## La2YAl3O9 [Cmmm], (001)-plane biaxial strain: +3%, cell clamped out of plane
DFT-PBE results
electron effective mass m*: 0.56 m_0

## Pb3ZrTi2O9 [Pm]
DFT-PBEsol results
remark: doubtful
electron effective mass m*: 0.96 m_0

## AgYS2 [R-3m]
DFT-PBE results
electron effective mass m*: 1.16 m_0

## ZrGeSi2O8 [C2/m], at 6 GPa
DFT (r2SCAN) results
electron effective mass m*: 1.13 m_0

## Sc5AlIn2N8 [P2], -0.75% (001) biaxial strain
mBJ results
remark: doubtful
electron effective mass m*: 0.58 m_0

## Sc2InAlN4 [Pmmm]
DFT-PBE results
electron effective mass m*: 0.27 m_0

## Pb4Cd4S7Se [Cm]
DFT-PBEsol results
electron effective mass m*: 0.70 m_0

## Cs4HgP2 [R-3m]
rev-vdW-DF2 results
electron effective mass m*: 0.28 m_0

## metatelluric acid (H2TeO4) [P212121], -0.75% (001) biaxial strain
rev-vdW-DF2 results
electron effective mass m*: 0.57 m_0

## SrMgS2 [P4/mmm]
DFT-PBEsol results
electron effective mass m*: 0.19 m_0

## defect chalcopyrite cadmium selenogallate
DFT-PBE results
electron effective mass m*: 0.14 m_0
lab value: electron mass 0.14 m_e (single crystal, 13 K, analysis of measured exciton spectra)

## CsCu2Br3 [Cmcm]
DFT-PBEsol results
electron effective mass m*: 0.31 m_0